DFT results

- magnesium tungsten oxide MgWO4 [#88]: GGA-PBEsol theoretical direct band gap 3.028 eV; vs measured: MgWO4 (P2/c): band gap = 4.95 eV (77 K, excitation threshold of thermally stimulated luminescence)